Relaxed structures from a DFT study of Cr on As's site in As2Se3 (P21/c)

They can include metastable forms and reference structures, such as a clean host or a free molecule. Learned potentials proposed many of the starting structures, and made any amorphous part.

A periodic cell (As23CrSe36, charge +3), relaxed in r2SCAN+rVV10 with forces of up to 0.13 eV/Å left:
60
Lattice="0 9.9959 0 0.1042 0 12.0943 12.9675 0 0.0064" pbc="T T T"
As 3.737 6.766 0.131
As 12.461 6.837 0.123
As 8.12 6.845 0.156
Se 4.384 8.793 1.212
Se 0.076 8.871 1.221
Se 8.754 8.87 1.254
Se 10.56 2.129 1.405
Se 1.933 2.014 1.476
Se 6.342 2.047 1.593
Se 2.206 5.928 1.838
Se 6.587 5.91 1.83
Se 10.872 5.935 1.762
As 1.654 8.037 2.867
As 5.955 7.985 2.878
As 10.343 8.014 2.862
As 9.21 3.13 3.114
As 0.511 3.024 3.186
As 4.893 3.018 3.328
Se 4.262 0.852 4.193
Se 12.401 1.107 4.266
Se 9.127 1.036 4.392
Se 10.931 4.303 4.605
Se 4.596 6.913 4.595
Se 0.269 6.981 4.572
Se 8.922 6.998 4.593
Se 2.043 3.716 4.903
Se 6.537 3.69 4.974
Cr 10.911 2.361 5.633
As 2.707 1.619 5.882
As 7.242 1.617 5.949
As 6.023 8.113 6.185
As 1.678 8.161 6.182
As 10.38 8.154 6.203
Se 8.983 2.719 7.197
Se 12.309 2.813 7.345
Se 2.322 6.128 7.268
Se 6.674 6.103 7.307
Se 10.972 6.096 7.288
Se 4.114 2.862 7.471
Se 4.49 9.043 7.863
Se 8.86 9.037 7.9
Se 0.147 9.058 7.86
As 3.877 6.963 8.926
As 8.232 6.957 8.946
As 12.585 6.966 8.923
As 2.878 1.861 9.275
As 11.121 1.893 9.399
As 6.856 1.988 9.425
Se 10.726 4.124 10.233
Se 2.312 3.96 10.277
Se 6.468 4.189 10.336
Se 2.478 8.026 10.623
Se 6.815 8.02 10.629
Se 11.147 8.001 10.596
Se 4.826 1.157 10.747
Se 12.882 1.193 10.879
Se 8.55 1.231 10.994
As 0.661 3.228 11.924
As 9.186 3.377 11.947
As 5.04 3.247 12.09

A periodic cell (As23CrSe36, charge +3, net moment 2 μB), relaxed in r2SCAN+rVV10 with forces of up to 0.20 eV/Å left:
60
Lattice="0 9.9959 0 0.1042 0 12.0943 12.9675 0 0.0064" pbc="T T T"
As 12.472 6.833 0.146
As 3.728 6.742 0.161
As 8.122 6.788 0.178
Se 4.392 8.792 1.214
Se 8.735 8.828 1.274
Se 12.955 8.889 1.305
Se 10.608 2.11 1.357
Se 1.883 2.029 1.496
Se 6.285 2.04 1.508
Se 10.912 5.901 1.783
Se 2.17 5.943 1.859
Se 6.577 5.894 1.852
As 5.965 7.991 2.874
As 10.354 7.986 2.858
As 1.643 8.06 2.88
As 9.221 3.114 3.076
As 4.856 3.047 3.244
As 0.42 2.942 3.268
Se 4.271 0.903 4.19
Se 9.029 1.018 4.36
Se 12.547 0.99 4.365
Se 10.838 4.12 4.608
Se 0.257 7.02 4.607
Se 4.567 6.977 4.602
Se 8.955 6.984 4.631
Se 2.015 3.767 4.886
Se 6.513 3.773 4.864
Cr 10.829 2.105 5.837
As 2.744 1.713 5.899
As 7.204 1.726 5.898
As 1.656 8.24 6.203
As 6.003 8.191 6.176
As 10.417 8.164 6.22
Se 8.788 2.865 7.337
Se 11.028 6.098 7.293
Se 2.303 6.187 7.266
Se 6.632 6.163 7.3
Se 12.581 2.693 7.429
Se 4.16 2.976 7.46
Se 8.868 9.038 7.894
Se 0.125 9.059 7.912
Se 4.489 9.084 7.878
As 12.611 6.939 8.941
As 3.875 6.989 8.922
As 8.24 6.954 8.929
As 2.876 1.94 9.234
As 11.303 1.917 9.304
As 6.941 1.951 9.322
Se 10.755 4.091 10.169
Se 6.534 4.151 10.238
Se 2.278 4.026 10.274
Se 11.128 7.946 10.623
Se 6.822 7.966 10.645
Se 4.709 1.179 10.734
Se 2.473 8.007 10.652
Se 8.549 1.184 10.943
Se 12.991 1.173 10.878
As 0.65 3.247 11.926
As 9.221 3.306 11.876
As 5.038 3.261 11.977

A periodic cell (As23CrSe36, charge +1, net moment 2 μB), relaxed in r2SCAN+rVV10 with forces of up to 0.18 eV/Å left:
60
Lattice="0 9.9959 0 0.1042 0 12.0943 12.9675 0 0.0064" pbc="T T T"
As 3.786 6.765 0.149
As 8.15 6.811 0.165
As 12.475 6.789 0.167
Se 4.445 8.82 1.183
Se 0.135 8.86 1.192
Se 8.792 8.863 1.216
Se 10.595 2.102 1.444
Se 6.227 2.048 1.472
Se 1.928 2.097 1.453
Se 2.273 5.943 1.875
Se 6.625 5.937 1.865
Se 10.937 5.953 1.858
As 6.005 8.041 2.864
As 1.691 8.066 2.869
As 10.374 8.071 2.868
As 4.869 3.045 3.234
As 0.473 3.069 3.167
As 9.172 3.077 3.158
Se 4.274 0.912 4.184
Se 12.683 0.988 4.152
Se 8.996 0.973 4.447
Se 0.292 7.021 4.577
Se 4.627 7.002 4.588
Se 8.943 7.098 4.592
Se 10.632 4.045 4.786
Se 2.032 3.771 4.882
Se 6.523 3.778 4.871
Cr 11.034 1.886 5.658
As 2.726 1.706 5.888
As 7.119 1.759 5.959
As 1.693 8.222 6.192
As 6.024 8.224 6.194
As 10.412 8.176 6.222
Se 2.37 6.171 7.227
Se 6.686 6.18 7.245
Se 11.034 6.096 7.267
Se 12.539 2.665 7.407
Se 4.136 2.92 7.485
Se 8.528 2.917 7.564
Se 0.176 9.018 7.923
Se 8.898 9.043 7.935
Se 4.512 9.065 7.91
As 8.243 6.941 8.931
As 12.61 6.896 8.935
As 3.918 6.953 8.916
As 2.738 1.933 9.232
As 7.024 1.932 9.282
As 11.266 1.873 9.301
Se 2.138 4.063 10.194
Se 6.462 4.075 10.23
Se 10.746 4.054 10.192
Se 11.174 7.938 10.621
Se 2.506 7.984 10.62
Se 6.842 7.99 10.631
Se 4.319 1.194 10.911
Se 12.94 1.183 10.902
Se 8.59 1.189 10.972
As 0.612 3.269 11.91
As 9.241 3.292 11.942
As 4.934 3.263 11.957

A periodic cell (As23CrSe36, charge -1, net moment 4 μB), relaxed in r2SCAN+rVV10 with forces of up to 0.19 eV/Å left:
60
Lattice="0 9.9959 0 0.1042 0 12.0943 12.9675 0 0.0064" pbc="T T T"
As 3.744 6.758 0.183
As 8.146 6.773 0.191
As 12.425 6.765 0.161
Se 0.086 8.843 1.174
Se 4.426 8.828 1.178
Se 8.773 8.849 1.196
Se 10.635 2.072 1.422
Se 1.928 2.046 1.501
Se 6.22 2.028 1.463
Se 6.613 5.935 1.9
Se 2.227 5.953 1.899
Se 10.919 5.951 1.885
As 1.625 8.105 2.876
As 5.993 8.065 2.854
As 10.363 8.101 2.872
As 4.843 3.034 3.215
As 9.246 3.167 3.15
As 0.361 2.866 3.272
Se 4.229 0.919 4.186
Se 12.799 0.762 4.272
Se 8.968 0.997 4.311
Se 0.252 7.021 4.585
Se 4.611 7.03 4.586
Se 8.908 7.197 4.602
Se 10.666 4.089 4.759
Se 1.981 3.772 4.859
Se 6.498 3.766 4.853
Cr 10.982 1.831 5.828
As 7.181 1.719 5.871
As 2.675 1.754 5.902
As 6.018 8.236 6.194
As 1.64 8.257 6.186
As 10.39 8.268 6.237
Se 2.328 6.19 7.213
Se 6.683 6.184 7.24
Se 11.013 6.151 7.228
Se 8.679 2.841 7.437
Se 12.66 2.838 7.457
Se 4.134 2.969 7.471
Se 0.153 9.047 7.941
Se 4.499 9.053 7.915
Se 8.849 9.041 7.965
As 3.875 6.943 8.911
As 8.251 6.911 8.933
As 12.553 6.907 8.93
As 7.106 1.924 9.227
As 11.416 1.892 9.225
As 2.739 2.006 9.227
Se 10.774 4.026 10.195
Se 6.517 4.063 10.18
Se 2.197 4.114 10.254
Se 6.834 7.931 10.646
Se 2.481 7.974 10.633
Se 11.14 7.958 10.628
Se 4.341 1.183 10.87
Se 13.045 1.188 10.91
Se 8.589 1.181 10.952
As 4.965 3.239 11.914
As 9.288 3.261 11.944
As 0.662 3.241 11.964

A periodic cell (As23CrSe36, charge -3, net moment 4 μB), relaxed in r2SCAN+rVV10 with forces of up to 0.14 eV/Å left:
60
Lattice="0 9.9959 0 0.1042 0 12.0943 12.9675 0 0.0064" pbc="T T T"
As 8.182 6.783 0.126
As 3.825 6.746 0.201
As 12.451 6.722 0.197
Se 8.751 8.87 1.145
Se 0.21 8.803 1.163
Se 4.455 8.817 1.217
Se 1.907 2.086 1.476
Se 6.18 2.05 1.465
Se 10.562 2.086 1.455
Se 2.3 5.942 1.927
Se 6.659 5.951 1.884
Se 10.944 6.029 1.973
As 10.409 8.247 2.83
As 1.663 8.086 2.941
As 6.08 8.07 2.869
As 9.198 3.284 3.129
As 0.344 2.929 3.235
As 4.769 3.062 3.186
Se 12.792 0.818 4.17
Se 4.171 0.927 4.159
Se 8.738 1.094 4.163
Se 0.205 7.091 4.635
Se 4.702 7.059 4.626
Se 9.094 7.588 4.685
Se 6.365 3.825 4.85
Se 10.651 3.958 4.836
Se 1.96 3.786 4.859
Cr 10.768 1.571 5.768
As 7.063 1.756 5.839
As 2.611 1.736 5.879
As 6.142 8.241 6.231
As 1.636 8.257 6.266
As 10.59 8.919 6.308
Se 2.399 6.158 7.207
Se 6.901 6.163 7.194
Se 12.551 2.494 7.403
Se 8.608 2.79 7.413
Se 10.917 5.954 7.411
Se 4.083 2.932 7.465
Se 4.592 9.027 7.939
Se 0.179 8.931 8.042
Se 8.954 9.174 7.999
As 8.583 6.868 8.802
As 12.483 6.675 8.926
As 3.956 6.889 8.895
As 7.026 1.925 9.204
As 2.686 1.962 9.221
As 11.331 1.812 9.258
Se 6.46 4.072 10.148
Se 10.709 4.001 10.199
Se 2.15 4.095 10.199
Se 2.543 7.903 10.617
Se 6.904 7.855 10.57
Se 11.179 7.892 10.666
Se 4.291 1.186 10.88
Se 8.473 1.164 10.949
Se 13.011 1.169 10.938
As 0.626 3.242 11.944
As 9.24 3.236 11.941
As 4.934 3.254 11.905

A periodic cell (As23CrSe36, charge -2, net moment 5 μB), relaxed in r2SCAN+rVV10 with forces of up to 0.16 eV/Å left:
60
Lattice="0 9.9959 0 0.1042 0 12.0943 12.9675 0 0.0064" pbc="T T T"
As 3.69 6.758 0.178
As 8.076 6.773 0.173
As 12.377 6.777 0.159
Se 0.021 8.847 1.203
Se 4.365 8.826 1.198
Se 8.704 8.841 1.209
Se 10.669 2.055 1.395
Se 1.998 2.017 1.507
Se 6.274 2.021 1.468
Se 6.543 5.918 1.877
Se 2.166 5.966 1.894
Se 10.878 5.955 1.887
As 5.926 8.046 2.869
As 1.565 8.119 2.905
As 10.295 8.095 2.883
As 9.299 3.166 3.123
As 4.9 3.042 3.207
As 0.429 2.866 3.257
Se 4.301 0.919 4.25
Se 12.843 0.783 4.294
Se 8.967 0.991 4.259
Se 0.2 7.022 4.609
Se 4.547 7.023 4.601
Se 8.859 7.185 4.616
Se 10.749 4.048 4.718
Se 2.047 3.766 4.848
Se 6.56 3.784 4.822
Cr 10.962 1.761 5.84
As 7.227 1.727 5.86
As 2.723 1.753 5.931
As 1.591 8.261 6.208
As 5.96 8.263 6.192
As 10.346 8.288 6.248
Se 10.958 6.138 7.244
Se 2.268 6.182 7.25
Se 6.595 6.163 7.259
Se 8.807 2.806 7.377
Se 12.693 2.771 7.453
Se 4.198 3.007 7.464
Se 0.081 9.041 7.946
Se 4.433 9.073 7.878
Se 8.795 9.06 7.95
As 3.824 6.931 8.925
As 8.175 6.9 8.912
As 12.494 6.88 8.935
As 7.162 1.954 9.189
As 2.81 2.058 9.232
As 11.484 1.882 9.255
Se 10.85 4.03 10.211
Se 6.585 4.095 10.152
Se 2.275 4.16 10.274
Se 6.778 7.94 10.633
Se 2.431 7.984 10.637
Se 11.087 7.962 10.628
Se 0.183 1.182 10.904
Se 4.421 1.222 10.857
Se 8.618 1.179 10.92
As 5.043 3.266 11.936
As 9.326 3.255 11.927
As 0.742 3.226 11.988

A periodic cell (As23CrSe36, net moment 3 μB), relaxed in r2SCAN+rVV10 with forces of up to 0.10 eV/Å left:
60
Lattice="0 9.9959 0 0.1042 0 12.0943 12.9675 0 0.0064" pbc="T T T"
As 12.445 6.785 0.149
As 3.759 6.746 0.157
As 8.152 6.782 0.177
Se 4.434 8.801 1.183
Se 8.769 8.847 1.212
Se 0.107 8.852 1.184
Se 10.637 2.076 1.438
Se 1.894 2.037 1.501
Se 6.236 2.004 1.473
Se 6.619 5.939 1.885
Se 2.24 5.953 1.885
Se 10.921 5.963 1.86
As 5.987 8.046 2.878
As 1.654 8.079 2.875
As 10.358 8.084 2.874
As 9.238 3.114 3.147
As 0.414 3.028 3.219
As 4.846 3.029 3.205
Se 4.233 0.917 4.189
Se 12.632 0.971 4.236
Se 9.005 0.985 4.389
Se 0.256 7.04 4.586
Se 4.6 7.004 4.595
Se 8.934 7.119 4.603
Se 6.496 3.763 4.845
Se 10.713 4.013 4.784
Se 2.027 3.807 4.856
Cr 10.987 1.889 5.829
As 7.164 1.728 5.888
As 2.691 1.767 5.892
As 1.661 8.243 6.196
As 6.003 8.212 6.205
As 10.377 8.219 6.239
Se 11.048 6.138 7.236
Se 2.324 6.179 7.228
Se 6.66 6.157 7.246
Se 12.599 2.823 7.43
Se 8.644 2.869 7.462
Se 4.15 2.959 7.465
Se 0.161 9.059 7.931
Se 4.487 9.065 7.914
Se 8.847 9.04 7.953
As 3.885 6.945 8.909
As 8.228 6.913 8.924
As 12.583 6.927 8.937
As 7.106 1.912 9.248
As 11.342 1.889 9.243
As 2.765 1.97 9.213
Se 10.744 4.036 10.196
Se 2.223 4.078 10.249
Se 6.524 4.062 10.194
Se 6.833 7.944 10.639
Se 2.489 7.975 10.629
Se 11.146 7.969 10.62
Se 4.376 1.173 10.852
Se 13.001 1.198 10.885
Se 8.579 1.164 10.978
As 0.652 3.248 11.935
As 4.987 3.223 11.925
As 9.268 3.259 11.953

A periodic cell (As23CrSe36, charge +2, net moment 1 μB), relaxed in r2SCAN+rVV10 with forces of up to 0.15 eV/Å left:
60
Lattice="0 9.9959 0 0.1042 0 12.0943 12.9675 0 0.0064" pbc="T T T"
As 12.473 6.834 0.142
As 3.742 6.777 0.15
As 8.136 6.828 0.159
Se 4.417 8.816 1.203
Se 0.059 8.884 1.239
Se 8.763 8.862 1.247
Se 10.583 2.136 1.378
Se 1.917 2.049 1.483
Se 6.267 2.056 1.536
Se 6.602 5.921 1.841
Se 10.909 5.932 1.79
Se 2.211 5.951 1.86
As 5.971 8.006 2.877
As 10.363 8.023 2.859
As 1.652 8.066 2.88
As 9.186 3.145 3.078
As 0.444 2.969 3.242
As 4.842 3.047 3.279
Se 4.247 0.895 4.202
Se 9.004 1.025 4.329
Se 12.549 1.011 4.314
Se 10.792 4.152 4.606
Se 0.265 7 4.583
Se 4.592 6.966 4.597
Se 8.946 7.002 4.595
Se 2.018 3.761 4.901
Se 6.489 3.77 4.903
Cr 10.814 2.113 5.794
As 2.709 1.69 5.904
As 7.207 1.724 5.909
As 1.66 8.214 6.187
As 6.021 8.165 6.186
As 10.406 8.154 6.208
Se 8.795 2.828 7.341
Se 6.669 6.144 7.285
Se 11.008 6.091 7.287
Se 2.329 6.175 7.255
Se 12.559 2.678 7.43
Se 4.137 2.943 7.473
Se 0.13 9.038 7.896
Se 8.876 9.033 7.894
Se 4.501 9.072 7.881
As 8.243 6.948 8.934
As 12.6 6.924 8.933
As 3.889 6.979 8.925
As 2.839 1.925 9.237
As 11.278 1.907 9.303
As 6.883 1.933 9.37
Se 10.742 4.085 10.173
Se 2.262 4.014 10.263
Se 6.498 4.152 10.252
Se 2.487 8.027 10.627
Se 6.83 8.004 10.626
Se 11.15 7.967 10.608
Se 4.68 1.207 10.772
Se 12.949 1.2 10.912
Se 8.52 1.192 10.974
As 0.648 3.262 11.938
As 9.199 3.326 11.882
As 5.022 3.287 12.018

A periodic cell (As23CrSe36, charge +3), relaxed in r2SCAN+rVV10 with forces of up to 0.11 eV/Å left:
60
Lattice="0 9.9959 0 0.1042 0 12.0943 12.9675 0 0.0064" pbc="T T T"
As 3.932 6.766 0.184
As 8.243 6.76 0.182
As 12.66 6.786 0.215
Se 0.288 8.909 1.132
Se 8.92 8.837 1.16
Se 4.61 8.856 1.156
Se 6.106 2.126 1.448
Se 10.471 2.108 1.54
Se 1.699 2.259 1.45
Se 2.421 6.014 1.929
Se 6.728 5.955 1.898
Se 11.104 5.964 1.898
As 10.495 8.094 2.845
As 1.858 8.165 2.847
As 6.139 8.083 2.867
As 4.729 3.135 3.225
As 8.94 3.158 3.204
As 0.255 3.136 3.263
Se 8.338 0.949 4.038
Se 12.675 0.922 4.092
Se 4.098 0.982 4.129
Se 9.112 7.034 4.576
Se 0.446 7.116 4.554
Se 4.726 7.064 4.58
Se 1.884 3.839 4.892
Se 6.316 3.83 4.918
Se 10.456 3.767 4.991
As 10.944 1.51 5.664
As 2.564 1.74 5.852
As 6.949 1.699 5.861
As 10.572 8.115 6.218
As 1.882 8.235 6.199
As 6.157 8.207 6.214
Se 6.87 6.149 7.23
Se 2.53 6.155 7.211
Se 11.248 6.072 7.271
Se 3.981 2.844 7.532
Se 8.448 2.829 7.536
Se 12.213 2.36 7.62
Se 0.356 9.036 7.928
Se 9.037 8.992 7.915
Se 4.682 9.016 7.964
As 4.068 6.899 8.936
As 8.383 6.907 8.948
As 12.813 6.904 8.923
As 6.979 1.845 9.213
As 2.562 1.877 9.247
Cr 10.876 2.157 9.438
Se 1.853 4.024 10.163
Se 6.446 3.965 10.169
Se 10.671 4.223 10.278
Se 8.966 1.135 10.596
Se 11.332 7.849 10.635
Se 2.634 7.926 10.623
Se 6.966 7.947 10.634
Se 12.398 1.25 10.783
Se 4.101 1.167 10.959
As 0.394 3.286 11.911
As 4.83 3.272 11.871
As 9.197 3.163 11.978

A periodic cell (As23CrSe36, charge +3, atomic moments summing to 1.9 μB), relaxed in r2SCAN+rVV10 with forces of up to 0.13 eV/Å left:
60
Lattice="0 9.9959 0 0.1042 0 12.0943 12.9675 0 0.0064" pbc="T T T"
As 3.779 6.729 0.174
As 8.109 6.731 0.159
As 12.468 6.748 0.169
Se 0.071 8.834 1.216
Se 4.411 8.802 1.213
Se 8.749 8.801 1.19
Se 1.906 2.039 1.466
Se 6.26 1.985 1.456
Se 10.653 2.044 1.493
Se 2.23 5.922 1.876
Se 6.577 5.903 1.861
Se 10.922 5.894 1.859
As 10.357 8.021 2.824
As 6.002 8.018 2.868
As 1.685 8.053 2.859
As 0.491 3.036 3.211
As 4.835 3.017 3.165
As 9.142 3.041 3.185
Se 8.555 0.895 4.131
Se 4.246 0.914 4.2
Se 12.876 0.9 4.186
Se 4.575 7.026 4.589
Se 8.963 7.039 4.603
Se 0.278 7.061 4.604
Se 6.436 3.8 4.818
Se 2.08 3.818 4.866
Se 10.686 3.801 4.876
As 11.234 1.656 5.821
As 7.068 1.725 5.857
As 2.734 1.77 5.909
As 5.985 8.234 6.185
As 10.392 8.206 6.2
As 1.692 8.265 6.206
Se 2.334 6.203 7.268
Se 6.618 6.18 7.27
Se 11.036 6.158 7.278
Se 12.632 2.667 7.545
Se 4.161 2.939 7.529
Se 8.525 2.96 7.465
Se 4.498 9.118 7.906
Se 8.807 9.072 7.854
Se 0.191 9.108 7.951
As 3.914 7.006 8.915
As 8.219 6.98 8.906
As 12.606 6.981 8.938
As 7.193 1.903 9.188
As 2.719 2.007 9.264
Cr 11.121 2.244 9.374
Se 6.637 3.974 10.242
Se 2.134 4.117 10.264
Se 10.716 4.319 10.391
Se 9.191 1.17 10.559
Se 11.162 7.948 10.66
Se 2.49 7.963 10.671
Se 6.823 7.968 10.654
Se 12.769 1.309 10.813
Se 4.305 1.162 10.879
As 5.018 3.203 11.92
As 9.32 3.151 11.993
As 0.62 3.282 11.977

A periodic cell (As23CrSe36, charge +1, atomic moments summing to 1.9 μB), relaxed in r2SCAN+rVV10:
60
Lattice="0 9.9959 0 0.1042 0 12.0943 12.9675 0 0.0064" pbc="T T T"
As 3.789 6.758 0.136
As 8.123 6.779 0.127
As 12.456 6.782 0.145
Se 4.448 8.808 1.176
Se 8.767 8.838 1.159
Se 0.12 8.851 1.158
Se 1.873 2.022 1.484
Se 6.23 2 1.479
Se 10.626 2.05 1.519
Se 2.251 5.939 1.847
Se 6.608 5.915 1.836
Se 10.928 5.94 1.855
As 6.01 8.019 2.85
As 1.692 8.064 2.843
As 10.335 8.058 2.838
As 0.488 3.042 3.227
As 4.818 3.018 3.207
As 9.134 3.025 3.217
Se 4.237 0.901 4.222
Se 8.526 0.878 4.155
Se 12.888 0.913 4.231
Se 0.289 7.024 4.556
Se 4.608 6.992 4.569
Se 8.951 7.012 4.563
Se 2.116 3.815 4.848
Se 6.408 3.787 4.868
Se 10.646 3.762 4.932
As 7.06 1.711 5.888
As 11.31 1.674 5.937
As 2.693 1.758 5.911
As 1.7 8.207 6.177
As 6.011 8.206 6.173
As 10.376 8.2 6.163
Se 2.333 6.155 7.241
Se 6.709 6.174 7.235
Se 11.012 6.16 7.237
Se 8.509 2.952 7.5
Se 4.117 2.915 7.554
Se 12.625 2.876 7.584
Se 0.186 9.072 7.903
Se 4.504 9.055 7.891
Se 8.839 9.095 7.855
As 3.909 6.947 8.902
As 8.261 6.993 8.905
As 12.572 6.957 8.912
As 7.171 1.93 9.24
As 2.68 1.975 9.283
Cr 11.159 2.118 9.364
Se 6.59 4.01 10.268
Se 2.086 4.087 10.284
Se 10.819 4.244 10.373
Se 9.13 1.241 10.642
Se 2.506 7.978 10.614
Se 6.836 8.001 10.612
Se 11.159 7.983 10.621
Se 12.811 1.243 10.784
Se 4.269 1.18 10.919
As 4.978 3.222 11.949
As 0.571 3.242 11.991
As 9.347 3.267 12.007

A periodic cell (As23CrSe36, charge +1, atomic moments summing to 3.3 μB), relaxed in r2SCAN+rVV10 with forces of up to 0.14 eV/Å left:
60
Lattice="0 9.9959 0 0.1042 0 12.0943 12.9675 0 0.0064" pbc="T T T"
As 3.734 6.758 0.147
As 12.432 6.776 0.15
As 8.088 6.782 0.154
Se 0.067 8.859 1.139
Se 4.391 8.806 1.199
Se 8.748 8.821 1.2
Se 1.816 2.007 1.368
Se 6.335 1.977 1.465
Se 10.673 2.063 1.482
Se 2.19 5.945 1.852
Se 6.563 5.908 1.852
Se 10.904 5.925 1.865
As 1.625 8.075 2.839
As 5.96 8.01 2.862
As 10.331 8.04 2.862
As 0.545 3.015 3.192
As 4.983 3.003 3.235
As 9.23 3.025 3.226
Se 8.628 0.873 4.162
Se 12.972 0.88 4.198
Se 4.401 0.893 4.257
Se 0.243 7.016 4.56
Se 4.586 6.976 4.598
Se 8.942 6.996 4.59
Se 2.209 3.804 4.787
Se 6.572 3.789 4.898
Se 10.753 3.737 4.963
As 11.4 1.619 5.906
As 7.194 1.694 5.915
As 2.801 1.772 5.895
As 1.659 8.203 6.175
As 5.99 8.204 6.188
As 10.379 8.183 6.177
Se 2.276 6.146 7.235
Se 10.983 6.147 7.276
Se 6.706 6.196 7.274
Se 4.196 2.978 7.526
Se 8.634 3.002 7.612
Se 12.629 2.779 7.656
Se 4.471 9.027 7.904
Se 0.166 9.072 7.906
Se 8.851 9.117 7.869
As 3.843 6.924 8.908
As 8.256 7.024 8.939
As 12.546 6.971 8.935
As 2.813 1.93 9.24
Cr 10.73 2.144 9.202
As 7.108 2.007 9.265
Se 2.144 4.035 10.229
Se 6.557 4.095 10.292
Se 10.698 4.294 10.326
Se 12.661 1.286 10.561
Se 2.464 7.984 10.621
Se 6.811 8.019 10.64
Se 11.126 7.995 10.64
Se 8.934 1.278 10.784
Se 4.406 1.172 10.9
As 0.507 3.204 11.835
As 5.01 3.211 11.99
As 9.331 3.35 12.045

A periodic cell (As23CrSe36, charge -1, atomic moments summing to 3.3 μB), relaxed in r2SCAN+rVV10 with forces of up to 0.13 eV/Å left:
60
Lattice="0 9.9959 0 0.1042 0 12.0943 12.9675 0 0.0064" pbc="T T T"
As 3.707 6.74 0.142
As 12.343 6.785 0.121
As 8.103 6.786 0.162
Se 0.047 8.858 1.144
Se 4.371 8.791 1.188
Se 8.716 8.859 1.191
Se 1.91 2.011 1.388
Se 6.312 1.962 1.454
Se 10.694 2.03 1.508
Se 2.162 5.912 1.829
Se 6.564 5.913 1.853
Se 10.85 5.947 1.869
As 1.578 8.043 2.826
As 5.946 8.017 2.853
As 10.292 8.074 2.859
As 0.584 2.987 3.154
As 4.941 2.965 3.235
As 9.243 3.018 3.2
Se 0.041 0.872 4.162
Se 8.614 0.884 4.187
Se 4.365 0.863 4.261
Se 0.207 6.997 4.559
Se 4.576 6.978 4.588
Se 8.905 7.023 4.582
Se 2.23 3.795 4.77
Se 10.765 3.739 4.911
Se 6.506 3.781 4.908
As 7.221 1.732 5.947
As 2.758 1.769 5.904
As 11.485 1.682 5.951
As 1.61 8.205 6.169
As 5.986 8.191 6.189
As 10.323 8.226 6.181
Se 2.253 6.152 7.229
Se 6.678 6.168 7.274
Se 10.949 6.179 7.251
Se 12.758 2.877 7.543
Se 4.152 2.953 7.536
Se 8.715 3.001 7.605
Se 4.46 9.021 7.894
Se 0.121 9.085 7.889
Se 8.802 9.099 7.89
As 3.822 6.917 8.899
As 8.237 6.986 8.94
As 12.487 6.982 8.939
Cr 10.987 2.129 9.198
As 2.712 1.964 9.253
As 7.233 1.995 9.271
Se 2.135 4.071 10.237
Se 6.607 4.068 10.302
Se 10.792 4.389 10.451
Se 2.449 7.981 10.614
Se 6.796 7.987 10.643
Se 11.088 8.065 10.62
Se 12.744 1.185 10.768
Se 9.051 1.278 10.757
Se 4.357 1.172 10.877
As 0.492 3.148 11.847
As 5.007 3.19 11.961
As 9.399 3.344 12.03

A periodic cell (As23CrSe36, charge -3), relaxed in r2SCAN+rVV10 with forces of up to 0.11 eV/Å left:
60
Lattice="0 9.9959 0 0.1042 0 12.0943 12.9675 0 0.0064" pbc="T T T"
As 7.963 6.744 0.128
As 12.34 6.817 0.11
As 3.619 6.738 0.183
Se 12.89 8.901 1.143
Se 1.872 1.935 1.229
Se 8.643 8.813 1.161
Se 4.291 8.782 1.257
Se 6.459 1.933 1.422
Se 10.715 2.043 1.54
Se 10.829 5.928 1.845
Se 1.991 5.965 1.793
Se 6.474 5.849 1.885
As 10.22 8.055 2.829
As 5.853 7.948 2.914
As 1.478 8.189 2.861
As 0.606 2.716 3.186
As 5.143 2.981 3.249
As 9.271 3.054 3.292
Se 0.227 0.621 4.176
Se 8.773 0.863 4.346
Se 4.735 0.806 4.475
Se 4.493 6.941 4.64
Se 0.166 7.037 4.584
Se 8.829 7.058 4.567
Se 2.35 3.655 4.673
Se 6.682 3.842 4.807
Se 10.814 3.814 4.953
As 2.886 1.667 5.868
As 7.271 1.625 6.014
As 1.606 8.222 6.176
As 5.995 8.191 6.201
As 10.155 8.385 6.175
As 11.458 1.936 6.426
Se 2.259 6.15 7.222
Se 10.781 6.29 7.251
Se 6.598 6.055 7.361
Se 4.213 2.953 7.514
Se 12.968 3.163 7.645
Se 8.759 3.075 7.656
Se 8.484 9.167 7.708
Se 4.471 9.027 7.902
Se 0.13 9.085 7.903
As 3.828 6.904 8.906
As 12.374 6.995 8.904
Cr 10.959 2.465 8.964
As 8.138 6.835 8.973
As 2.815 1.976 9.254
As 7.208 2.11 9.283
Se 2.217 4.075 10.261
Se 10.811 4.356 10.275
Se 6.605 4.157 10.368
Se 9.232 1.417 10.554
Se 12.463 1.38 10.562
Se 6.692 7.935 10.634
Se 2.413 7.973 10.601
Se 11.015 8.053 10.61
Se 4.433 1.151 10.88
As 0.535 3.171 11.8
As 5.062 3.148 12.055
As 9.47 3.315 12.095
